DFT results

## Sn₂S₃Se (space group Imm2), -1.2% [100] uniaxial strain
r²SCAN results
lattice constant a: 7.335 Å
b-axis lattice constant: 7.527 Å
c-axis length: 10.60 Å
density: 4.683 g/cm3
⟨d_NN⟩: 2.597 Å
shortest Sn–neighbor distance in the first coordination shell: 2.571 Å

## RuSn₂ (space group I4/mcm), at 15 GPa
r²SCAN results
lattice constant a: 6.203 Å
c-axis length: 5.594 Å
density: 10.44 g/cm3
⟨d_NN⟩: 2.715 Å
shortest Ru–neighbor distance in the first coordination shell: 2.715 Å
largest Ru–ligand distance in the first coordination shell: 2.797 Å
lab value: RuSn2 (I4/mcm) at ambient pressure: a = 6.389, c = 5.693 Å (diffraction)

## ZrTiN₂ (space group P4/mmm), at 6 GPa
GGA-PBEsol results
lattice constant a: 3.101 Å
c-axis length: 4.364 Å
density: 6.613 g/cm3
⟨d_NN⟩: 2.182 Å
shortest Zr–neighbor distance in the first coordination shell: 2.182 Å
largest Zr–ligand distance in the first coordination shell: 2.192 Å

## rhombohedral perovskite potassium niobate
r²SCAN results
lattice constant a: 5.680 Å
c-axis length: 6.984 Å
density: 4.595 g/cm3
lab value: KNbO3 (distorted perovskite, Amm2): density = 4.62 g/cm³

## IrPtGe₂ (space group Pmc2₁)
GGA-PBE results
lattice constant a: 3.724 Å
b-axis lattice constant: 6.275 Å
c-axis length: 5.605 Å
density: 13.50 g/cm3
⟨d_NN⟩: 2.492 Å
shortest Ge–neighbor distance in the first coordination shell: 2.492 Å

## SnGeTi2O8 (space group Pmmm), +1.6% uniaxial strain along [001]
GGA-PBEsol results
lattice constant a: 2.968 Å
b-axis lattice constant: 6.538 Å
c-axis length: 6.640 Å
density: 5.349 g/cm3
⟨d_NN⟩: 1.947 Å
shortest Ge–neighbor distance in the first coordination shell: 1.916 Å

## CsLaS₂ (space group R-3m), ε_biax = +2% in the (0001) plane
GGA-PBEsol results
lattice constant a: 4.368 Å
c-axis length: 23.42 Å
density: 4.323 g/cm3
⟨d_NN⟩: 3.063 Å
shortest Cs–neighbor distance in the first coordination shell: 3.516 Å
largest Cs–ligand distance in the first coordination shell: 3.516 Å
lab value: unstrained CsLaS2 (R-3m): a = 4.303, c = 24.088 Å

## Li4NCl (space group R-3m), -3% biaxial strain in the (0001) plane
GGA-PBEsol results
lattice constant a: 3.504 Å
c-axis length: 19.88 Å
density: 1.821 g/cm3
⟨d_NN⟩: 2.047 Å
shortest Cl–neighbor distance in the first coordination shell: 2.459 Å
largest Cl–ligand distance in the first coordination shell: 2.459 Å
lab value: unstrained Li4NCl (R-3m): a = 3.662, c = 19.772 Å (powder)

## YScPb (space group I4/mmm), -1.5% biaxial strain in the (001) plane
GGA-PBE results
lattice constant a: 4.426 Å
c-axis length: 16.47 Å
density: 7.022 g/cm3
⟨d_NN⟩: 3.137 Å
shortest Y–neighbor distance in the first coordination shell: 3.200 Å
largest Y–ligand distance in the first coordination shell: 3.613 Å

## GaAl₃S₄ (space group I-42m), at 2.5 GPa
GGA-PBEsol results
lattice constant a: 7.157 Å
c-axis length: 5.752 Å
density: 3.144 g/cm3
⟨d_NN⟩: 2.416 Å
shortest S–neighbor distance in the first coordination shell: 2.259 Å
largest S–ligand distance in the first coordination shell: 2.282 Å

## InGaAs₂ (space group Cm), ε_biax = -1% in the (001) plane
GGA-PBEsol results
lattice constant a: 17.88 Å
b-axis lattice constant: 4.111 Å
c-axis length: 8.387 Å
density: 5.550 g/cm3
⟨d_NN⟩: 2.486 Å
shortest In–neighbor distance in the first coordination shell: 2.584 Å

## VCuBr₂F (space group P2/m)
r²SCAN results
lattice constant a: 4.023 Å
b-axis lattice constant: 3.646 Å
c-axis length: 7.162 Å
density: 4.762 g/cm3
⟨d_NN⟩: 2.333 Å
β angle of the conventional unit cell: 103.2 degrees